First-principles data

Calculations on the (010) surface of MgCd2Zn2S5 (Imm2) (7.9 Å film) with HSE06 yield a calculated direct gap Eg,dir of 3.085 eV. With HSE06, we obtain for SrPSe3 (P21/c) a calculated direct gap Eg,dir of 3.100 eV. Calculations on ZnSnF6 (R-3, rhombohedral) with sX-LDA yield a calculated direct gap Eg,dir of 6.858 eV. Calculations on the (100) surface of SrZn2P2 (I4/mmm) (11.7 Å film) with HISS yield a calculated direct gap Eg,dir of 0.797 eV. In experiments on bulk SrZn2P2 (P-3m1), the smallest direct gap is 1.89 eV (powder, diffuse reflectance). Calculations on the (100) surface of SrGaAlSe4 (P4/nbm) (11.5 Å film) with r²SCAN yield a calculated direct gap Eg,dir of 2.638 eV. Calculations on GaAlAsSb(100) surface (Pmm2, orthorhombic) (thickness t = 10.5 Å) with HISS yield a calculated direct gap Eg,dir of 1.668 eV. With HSE03, we obtain for InGa2As2Sb (Imm2, orthorhombic) a calculated direct gap Eg,dir of 0.191 eV. Calculations on MgIn2Po4 (I-42m, tetragonal) with HSE06 yield a calculated direct gap Eg,dir of 0.529 eV. Calculations on RbLiO(100) surface (Pnma, orthorhombic) (thickness t = 9.7 Å) with HSE06 yield a calculated direct gap Eg,dir of 1.959 eV. With GLLB-SC, we obtain for WMoSSe3 (P21/m, monoclinic) a calculated direct gap Eg,dir of 1.738 eV. Calculations on RbSrCl2Br(100) surface (P4/mbm, tetragonal) (thickness t = 11.4 Å) with sX-LDA yield a calculated direct gap Eg,dir of 5.077 eV. Calculations on Mg2CdO3 (Cc, monoclinic) with HSE06 yield a calculated direct gap Eg,dir of 3.247 eV. Calculations on SnGe3Se3Te(11-20) surface (R3m, rhombohedral) (thickness t = 4.0 Å) with HSE06 yield a calculated direct gap Eg,dir of 1.525 eV. With HSE06, we obtain for RbPO3 (P21/c) a calculated direct gap Eg,dir of 6.998 eV. Calculations on a nanosheet of In2SeS (Imm2, orthorhombic) (N = 2 layers) with HISS yield a calculated direct gap Eg,dir of 2.418 eV and a direction-averaged hole mass mh (harmonic mean) of 4.891 m_e. Calculations on a sheet of ZrS2 (R-3m) (1 layer) with r2SCAN+D3(BJ) yield a calculated direct gap Eg,dir of 2.027 eV. Calculations on a (100)-oriented film of PtSiS (~9 Å thick) with PBEsol yield a calculated direct gap Eg,dir of 0.166 eV. With r2SCAN+D3(BJ), we obtain for Sr3SiCl2(010) surface (Immm, orthorhombic) (thickness t = 13.2 Å) a calculated direct gap Eg,dir of 0.458 eV. With LDA, we obtain for Ga2AlB2P5(010) surface (Cm, monoclinic) (thickness t = 5.3 Å) (remark: doubtful: the gap is so narrow that the bands may be crossed or inverted) a calculated direct gap Eg,dir of 0.110 eV. With vdW-DF, we obtain for a sheet of AsP (C2/m) (2 layers) a calculated direct gap Eg,dir of 1.142 eV. Measurements on bulk P0.5As0.5 (alloy, Cmce) find a band gap of 0.26 eV (absorption edge from polarised infrared reflection). Calculations on CsAuF6(11-20) surface (R-3, rhombohedral) (thickness t = 8.0 Å) with HISS yield a calculated direct gap Eg,dir of 5.623 eV. Calculations on a sheet of PbAt2 (R-3m) (3 layers) with LDA yield a calculated direct gap Eg,dir of 1.656 eV. Calculations on LiBeN(001) surface (P21/c, monoclinic) (thickness t = 4.7 Å) with r2SCAN+D3(BJ)-ATM yield a calculated direct gap Eg,dir of 1.783 eV. Calculations on AlBiO4 (Cmmm, orthorhombic) with r2SCAN+D3(BJ)-ATM yield a calculated direct gap Eg,dir of 0.489 eV.